Simulation summary

When Sc6Ru2Li3Ag (space group I4mm) is calculated with PET-OMat-S (machine-learned potential), the volume is 19.8 Å³/atom.
When Y3Ru2Au (space group P4/mmm, No. 123) (-1.5% [100] uniaxial strain) is calculated with PET-OMAD-S (machine-learned potential), the volume is 19.9 Å³/atom.
When Mg2ZnO3 (space group P3m1, No. 156) (pressurized to 12 GPa) is calculated with LDA, the volume is 10.2 Å³/atom.
Experiment gives FeB (Pnma) a volume of 8.23 Å³/atom (300 K, diffraction). We ran PET-OMAD-S (machine-learned potential) on FeB (space group P-6m2, No. 187) and found that its volume is 7.9 Å³/atom.
As measured, MoP (P-6m2) has a volume of 14.35 Å³/atom (diffraction). We ran MACE-MPA-0 (machine-learned potential) on MoP (space group P-6m2) and found that its volume is 14.2 Å³/atom.
When ordered AlGaTe0.5S0.5Se2 (space group Pm, No. 6) is calculated with PET-MAD-S 1.6+D3(BJ) (machine-learned potential), the volume is 23.3 Å³/atom.
Experiment gives Cu3Sn (Cmcm) a volume of 14.29 Å³/atom (293 K, diffraction). When Cu3Sn (space group Pm-3m, No. 221) is calculated with PET-MAD-S 1.6 (machine-learned potential), the volume is 14.2 Å³/atom.
We ran EAM (force field) on AgAu3Al (space group Cm, No. 8) (remark: doubtful: it relaxed to a cell whose proportions differ from the given one's by over 8%) and found that its volume is 16.9 Å³/atom.